Within r2SCAN+D3(BJ), a (110)-oriented film of CdO (film thickness ~8 Å) is found to have a WF of 4.78 eV.

An iron atom occupying a ruthenium lattice site in RuAl<sub>2</sub> (I4/mmm) (doped at 1 in 9, biaxially strained by -0.5% in the (001) plane) was studied in rVV10 (remark: doubtful), where its total spin moment per cell equals 0.295 μ_B and its largest atomic spin magnetic moment equals 0.338 μ_B.

The (10-10) surface of In6PN5 (P31m) (5.5 Å film) was studied in DFT-HSE06, where its electron affinity (EA) equals 4.03 eV.

The (111) facet of diamond cubic Si (H-terminated 9.4 Å slab) was studied in PBE0@PBE, where its electron affinity (EA) equals 3.10 eV.

Within DFT-PBEsol, a neutral germanium antisite on the palladium site in IrPdGe (P4/nmm) (24-atom host supercell) is found to have a density of states N(E) averaged over approximately E<sub>F</sub> ± 0.4 eV of 0.529 states/eV per atom.

Within DFT-PBEsol, BaAu<sub>2</sub> (P6/mmm) is found to have a formation enthalpy of -0.67 eV atom⁻¹.

The (010) facet of Mg<sub>5</sub>ZnO<sub>6</sub> (Cmmm) (12.7 Å thick film) was studied in LAK, where its electron affinity (EA) equals 1.63 eV.

Within MACE-MPA-0 (machine-learned potential), Ti<sub>2</sub>CoCuSb<sub>2</sub> (R3m) is found to have a wavenumber of the lowest-lying optical phonon at the Brillouin zone centre (negative if imaginary) of 95.09 cm-1.

The (100) facet of AlSc<sub>4</sub>N<sub>5</sub> (I4/m) (10.4 Å thick film) was studied in PET-OMat-S (machine-learned potential), where its surface energy σ equals 1.60 J m-2.

Within DFT (LDA), S substituting for N in NbW2C2N (P3m1) (1 in 4) is found to have a density of states N(E) averaged over approximately E<sub>F</sub> ± 0.4 eV of 0.177 states/eV per atom.

The (110) facet of Cd<sub>2</sub>ZnTe<sub>3</sub> (Cmc2<sub>1</sub>) (8.8 Å thick film) was studied in DFT-PBEsol, where its electron affinity (EA) equals 3.67 eV.

The (100) surface of NaBiSSe (Pmn21) (6.3 Å film) was studied in PBE0@PBE, where its electron affinity (EA) equals 2.82 eV.

Within DFT-PBE, the (10-10) facet of AgTiGe (P-62m) (11.7 Å thick film) is found to have a WF of 3.85 eV.

Within r2SCAN+D3(BJ)-ATM, a neutral Ga vacancy in delafossite CuGaO2 (R-3m) (28-atom cell) is found to have a total spin moment per cell of 3 μ_B and a largest atomic spin magnetic moment of 0.344 μ_B.

thortveitite (Sc<sub>2</sub>Si<sub>2</sub>O<sub>7</sub>) was studied in PBE0, where its theoretical E<sub>gap</sub> equals 7.35 eV.

Within MACE-MPA-0 (machine-learned potential), tetragonal NaTaO3 (P4/mbm) is found to have a volume of 12.3 Å3/atom. As measured, NaTaO3 (Pnma) has a volume of 11.74 Å³/atom (diffraction).

GeSiO<sub>4</sub> (C222<sub>1</sub>) was studied in MACE-MPA-0 (machine-learned potential), where its volume equals 15.7 Å3/atom.

Within DFT-PBEsol, CsRbH<sub>2</sub> (P4/mmm) is found to have a theoretical E<sub>gap</sub> of 1.88 eV.

Within WC, the (110) surface of zinc-blende AlP (F-43m) (7.8 Å film) (remark: doubtful: it includes the strain energy of another functional's geometry) is found to have a surface energy σ of 0.97 J m-2.

An isolated sheet of SbInSeTe<sub>2</sub> (R3m) (3 ML) was studied in PBEsol+D3(BJ) (remark: doubtful), where its WF equals 4.31 eV.

Within DFT-PBE, Ni2AuSn (Cmcm) (remark: doubtful: it includes the strain energy of another functional's geometry) is found to have a formation enthalpy of 0.00 eV atom⁻¹.

Within DFT-PBEsol, the (001) facet of MnP-type NiSi (5.5 Å thick film) is found to have a surface energy σ of 2.06 J m-2.

Within HSE06@PBE, an isolated sheet of BiSbTe<sub>3</sub> (C2/m) (1-layer) is found to have a valence band maximum below the vacuum level of 5.29 eV.

A neutral oxygen vacancy (site 3 of 4) in Li<sub>4</sub>SiO<sub>4</sub> (P-1) (supercell size: 54 atoms, reference: pure elements) was studied in DFT-PBE, where its E<sub>form</sub> equals 5.96 eV.